Calculations on NbZrCoSi2 (C2/m) with PET-OMat-S (machine-learned potential) yield a bulk elastic modulus of 173 GPa.
Calculations on Mg₄Pd₃Pt₃Ta₂ (P4/mmm) with PET-OMat-S (machine-learned potential) yield a bulk elastic modulus of 125 GPa.
Calculations on Br₂Ni (Pa3̄) with DFT-PBEsol (remark: not the ground state; doubtful) yield a bulk elastic modulus of 75 GPa. In experiments on Br2Ni (R-3m), the bulk modulus is 26.8 GPa.
Calculations on Co₄FeMn₃ (I4/mmm) with MEAM (force field) yield a bulk elastic modulus of 185 GPa.
Calculations on Fe₂Ni₉Pd (P4/mmm) with EAM (force field) yield a bulk elastic modulus of 159 GPa.
With SevenNet-l3i5 (machine-learned potential), we obtain for NiPb₄ (P3₁21) a bulk elastic modulus of 36 GPa.
With DFT (r2SCAN), we obtain for Ag₂ScZn (Fm3̄m) a bulk elastic modulus of 98 GPa.
With MACE-MPA-0 (machine-learned potential), we obtain for Ir₂W (C2/m) a bulk elastic modulus of 360 GPa.
Calculations on Au₂GaNiSc₄ (R3̄m) with DFT (r2SCAN) yield a bulk elastic modulus of 108 GPa.
With DFT (r2SCAN), we obtain for HfMn₂V₆ (C2/m) a bulk elastic modulus of 196 GPa.
Calculations on Mg₂TlY₃ (P3̄m1) with WC yield a bulk elastic modulus of 53 GPa.
With DFT-PBEsol, we obtain for Hf₄MgN₅ (Immm) (lattice fixed to that of MgTi₄N₅) a bulk elastic modulus of 511 GPa.
Calculations on Bi₂LaSi (P4/mmm) with DFT (r2SCAN) yield a bulk elastic modulus of 59 GPa.
With DFT (r2SCAN), we obtain for AlHf₃Mn₄ (R3̄m) a bulk elastic modulus of 125 GPa.
With PET-OMAD-S (machine-learned potential), we obtain for Sc5GaP6 (P4/mmm) a bulk elastic modulus of 95 GPa.
Calculations on B20 AlPd with DFT (r2SCAN) yield a bulk elastic modulus of 166 GPa.
Calculations on SeSn (P6₃mc) with rev-vdW-DF2 yield a bulk elastic modulus of 28 GPa. When SeSn (alpha-SeSn, GeS type, orthorhombic Pnma) is measured, the bulk modulus is 31.1 GPa (synchrotron powder XRD in DAC).
Calculations on Ti5Fe4Rh (P4/mmm) with DFT-PBEsol yield a bulk elastic modulus of 207 GPa.
With PET-OMAD-S (machine-learned potential), we obtain for ordered TlBr₀.₈I₀.₂ (C2/m) a bulk elastic modulus of 20 GPa.
Calculations on AlAs₃GaIn (P3m1) with DFT-PBEsol yield a bulk elastic modulus of 64 GPa.
With PET-OMAD-S (machine-learned potential), we obtain for Mo₈V (I4/mmm) a bulk elastic modulus of 251 GPa.
Calculations on AgPt₂Sc (P4/mmm) with DFT (r2SCAN) yield a bulk elastic modulus of 176 GPa.
With PET-MAD-S 1.6 (machine-learned potential), we obtain for Ca₆SSe₄Te (C2/m) a bulk elastic modulus of 50 GPa.
With PET-OMAD-S (machine-learned potential), we obtain for SSnTe (F4̄3m) (lattice fixed to that of ReSTe) a bulk elastic modulus of 120 GPa.